Simulation summary

V2MoCr (space group Fm-3m, cubic), -0.75% uniaxial strain along [110] by HISS (remark: without LO-TO splitting) → highest-frequency Γ mode without LO–TO splitting 339 cm^-1
LaNi2P2 (space group I4/mmm, tetragonal), at 6 GPa by r2SCAN → volume 14.8 Å3/atom; vs measured: LaNi2P2 (I4/mmm) at ambient pressure: volume 15.47 Å³/atom (diffraction)
rutile-type zirconium oxide by r2SCAN → volume 12.9 Å3/atom; vs measured: ZrO2 (P21/c): volume 11.70 Å³/atom (diffraction)
CaZrIr (space group P4/nmm) by rev-vdW-DF2 → near-Fermi-level density of states (DOS, window half-width ≈ 0.2 eV) 1.088 states/eV per atom
In3BN4 (space group P-43m), at 9 GPa by PBEsol → near-Fermi-level density of states (DOS, window half-width ≈ 0.2 eV) 0.036 states/eV per atom
W3MoSe8 (space group P-6m2) by LDA → volume 19.6 Å3/atom
Ru2ZnAl3 (space group Cmmm) by HSE06 → ΔEf -0.66 eV/atom
NiAg7 (space group Fm-3m, cubic) by PBEsol → lowest zone-center optical phonon frequency (negative if imaginary) 58.86 cm^-1, EPC constant λ 0.091, average distance an electron travels between collisions at 300 K 44.48 nm
CSi2Ge3 (space group Imm2) by v2-sregTM → near-Fermi-level density of states (DOS, window half-width ≈ 0.2 eV) 0.033 states/eV per atom
zinc molybdenum oxide (ZnMoO4) (space group P2/c, monoclinic), -3% biaxial strain in the (100) plane by HSE06 → longest Mo–X distance (X = first-shell neighbor) 1.861 Å, ε⊥ (normal to the (100) plane) 2.675 %
L12 Fe3Ga (space group Pm-3m) by r2SCAN → near-Fermi-level density of states (DOS, window half-width ≈ 0.4 eV) 0.453 states/eV per atom, spin polarisation in the vicinity of the Fermi level -44.12 %, maximum local spin moment 2.594 μ_B; vs measured: Fe3Ga (Fm-3m): ordered moment 2.18 μB (for Fe, 298 K, site D)
Si2N2O (space group Cmc21), -1.6% biaxial strain in the (100) plane by PET-MAD-S 1.6 (machine-learned potential) → strain energy per atom 5.310 meV/atom, mean in-plane stress (negative in compression) -4.412 GPa
Ag2HgGeSe2Te2 (space group Fmm2, orthorhombic), +3% uniaxial strain along [100], other dimensions held by HSE06 → calculated band gap 0.46 eV
TaSnS2Se2 (space group P3m1, trigonal) by r²SCAN+rVV10 → ΔEf -0.61 eV/atom
HfMo4Se9Te (space group P3m1, trigonal) by LDA → volume 20.0 Å3/atom
CsKBaMnBr6 (space group P3m1, trigonal) by LDA (remark: doubtful: it includes the strain energy of another functional's geometry) → ΔEf -1.71 eV/atom